First-principles data

Compound & Symmetry & Case & experiment & Theory & Remark & Result \\
\hline
TiTa2Mo & Fm-3m & - & - & PBEsol & without LO-TO splitting & maximum zone-center phonon frequency (no LO-TO splitting) 233 cm-1 \\
BrClCuLi$_4$P & Imm2, no. 44 & - & - & GW (G0W0@r²SCAN) & - & computed lowest direct bandgap 2.179 eV \\
C$_4$Ta$_3$Ti$_2$V & C2, no. 5 & - & - & PET-OMat-S (machine-learned potential) & - & transverse wave speed c$_T$ in a polycrystalline solid 3.390 km s⁻¹; Debye temperature from elastic constants 484.8 K \\
MgPb$_2$SnTe$_4$ & P2/m, no. 10 & - & - & HLE17 & - & computed E$_g$ 0.69 eV \\
Co$_2$CuMg$_3$ & Cmmm, no. 65 & - & - & PET-OMat-S (machine-learned potential) & without LO-TO splitting & maximum zone-center phonon frequency (no LO-TO splitting) 322 cm-1 \\
N$_5$VW$_4$ & P$\bar{6}$m2, no. 187 & - & - & PBEsol & - & electron-phonon resistivity at 300 K 37.6 μΩ-cm \\
Mo$_3$S$_4$Se$_2$Te$_2$Zr & P1, no. 1 & - & - & HSE06+D3(BJ) & doubtful: it includes the strain energy of another functional's geometry & formation energy from the elements -0.84 eV atom⁻¹ \\
KSTl & P3m1, no. 156 & - & - & PBEsol & - & c$_{13}$ 13.58 GPa; c$_{33}$ 29.30 GPa; c$_{44}$ 9.85 GPa; Poisson's ratio (Hill) 0.297; longitudinal wave velocity of the polycrystalline aggregate 2.487 km s⁻¹; transverse wave speed c$_T$ in a polycrystalline solid 1.338 km s⁻¹ \\
As$_4$Ba$_3$Cd$_2$Cu$_2$ & P$\bar{3}$m1, no. 164 & - & - & MACE-MPA-0 (machine-learned potential) & - & G$_{VRH}$ 27.29 GPa; VRH Young's modulus 69.05 GPa; c$_{11}$ 92.98 GPa; c$_{12}$ 33.51 GPa; c$_{13}$ 30.37 GPa; c$_{33}$ 70.94 GPa \\
Ga & Cmcm, no. 63 & at 12 GPa & Ga (Cmce) at ambient pressure: band gap = 0 eV (a metal, no gap) & r2SCAN & - & computed E$_g$ 0.00 eV \\
In$_2$NbRh$_3$ & P4/mmm, no. 123 & - & - & PBEsol & without LO-TO splitting & maximum zone-center phonon frequency (no LO-TO splitting) 226 cm-1 \\
Pb$_2$SSe$_2$Sn$_2$Te & Cm, no. 8 & - & - & LDA & doubtful: it includes the strain energy of another functional's geometry & ΔE$_{mix}$ vs. C2/m PbSnSeTe and C2/m PbSnSeS 11.64 meV per atom \\
AlO$_3$Pb & P$\bar{3}$1m, no. 162 & +0.5% uniaxial strain along [11-20] & - & PBEsol & - & strain energy E$_s$ 0.186 meV per atom; uniaxial stress σ (positive in tension) 0.796 GPa \\
Al$_2$O$_4$Sr & Fd$\bar{3}$m, no. 227 & - & Al2O4Sr (P21): volume = 13.71 Å³/atom (diffraction) & PET-MAD-S 1.6+D3(BJ) (machine-learned potential) & - & volume per atom 11.5 A^3/atom \\
AuBe5-type Ni$_5$Zr & F$\bar{4}$3m, no. 216 & - & - & r2SCAN & - & magnetization M 0.26 μB per atom \\
Lu4SnC2As & P-6m2 & - & - & PET-OMat-S (machine-learned potential) & - & c$_{44}$ 50.12 GPa; Poisson's ratio (Hill) 0.252; longitudinal wave velocity of the polycrystalline aggregate 4.052 km s⁻¹; transverse wave speed c$_T$ in a polycrystalline solid 2.334 km s⁻¹; Debye temperature from elastic constants 284.6 K \\